DFT results

According to DFT (PBE), orthorhombic CdSb (Pbca) ((001) plane strained biaxially by +1%) has a lattice constant a of 6.667 Å, a lattice constant b of 8.498 Å, a lattice constant c of 8.650 Å, a density of 6.348 g/cm³, a mean distance to the nearest neighbour of 2.862 Å and a shortest distance from Sb to its first shell of neighbours of 2.858 Å. As measured, CdSb (Pbca) has a = 6.47 Å (300 K, on the paper's own axes). As measured, unstrained CdSb (orthorhombic, Pbca) has a density of 6.92 g/cm³.

At the PBE+D3 level, cubic MgAg2In (Fm-3m) (-1.5% strain applied along the [111] axis) shows a volume of 19.2 Å³/atom.

According to SCAN, tetragonal Ga3N2As (I-4m2) ((100) plane strained biaxially by -3%) has a density of states within about 0.2 eV of the Fermi level of 0.077 states/eV per atom.

According to DFT-LDA, trigonal Sc2InN3 (P-3m1) (-2% strain applied along the [0001] axis) (remark: doubtful) has a hole mass (harmonic mean over directions) of 0.569 m_e.

At the SevenNet-l3i5 (machine-learned potential) level, orthorhombic IrMoO5 (Amm2) ((001) plane strained biaxially by +1.5%) shows an energy relative to the unstrained cell of 8.929 meV/atom and a mean in-plane stress, positive in tension of 6.881 GPa.

According to r2SCAN+rVV10, cubic ThNi2 (Fd-3m) has a calculated band gap of 0.00 eV.

According to DFT-LDA, Co (Fm-3m) has a density of states within about 0.2 eV of the Fermi level of 1.176 states/eV per atom, a mean Fermi velocity of 3.650 10⁵ m/s, a spin polarisation near the Fermi level of -71.83 % and a largest spin moment on one atom of 1.638 μB. As measured, Co (cubic close-packed (fcc), nanocrystalline, Fm-3m) has an ordered moment of 1.8 μB (film, 21.6 nm, for Co, 300 K, SQUID magnetometry).

At the MS2 level, tetragonal CoNi2Si6 (I4/mmm) shows a volume of 12.8 Å³/atom.

At the PBE+D3(BJ) level, 2H-SnS2 (+1% strain applied along the [1-100] axis) shows a volume of 22.6 Å³/atom.

According to AM05, CsCl-type TiRu has a density of states within about 0.2 eV of the Fermi level of 0.269 states/eV per atom, a mean Fermi velocity of 6.332 10⁵ m/s, a Drude plasma energy (mean over directions) of 4.688 eV and a resistivity times mean free path, ρλ (mean over directions) of 15.74 10⁻¹⁶ Ω m².

According to r2SCAN meta-GGA, trigonal Cs2PtC2 (P-3m1) ((10-10) biaxial strain, ε_∥ = -2.25%, ε_⊥ = 0) has a mean distance to the nearest neighbour of 2.199 Å, a shortest distance from C to its first shell of neighbours of 1.258 Å and a longest distance from C to its first shell of neighbours of 1.258 Å.

According to DFT (PBE), HInO2 (Pnnm) has a calculated smallest direct gap of 2.264 eV. When HInO2 (Pmn21) is measured, the optical gap is 3.7 eV (at an unstated temperature, by diffuse reflectance, on a powder).

According to r2SCAN meta-GGA, tetragonal Pt6GeAl (P4/mmm) (at p = 1.5 GPa) has a density of states within about 0.2 eV of the Fermi level of 0.447 states/eV per atom.

According to r2SCAN+rVV10, GaGeSbTe4 (I-4m2) (remark: doubtful: it includes the strain energy of another functional's geometry) has a formation energy of -0.01 eV/atom.

According to GW (G0W0 from PBE), lonsdaleite (C) (P63/mmc) has a calculated smallest direct gap of 6.646 eV. As measured, C (diamond, Fd-3m) has a smallest direct gap of 7.12 eV (natural diamond, onset of direct absorption, optical absorption).

According to DFT (PBE), M'-type YTaO4 has a shortest distance from Y to its first shell of neighbours of 2.288 Å and a longest distance from Y to its first shell of neighbours of 2.591 Å.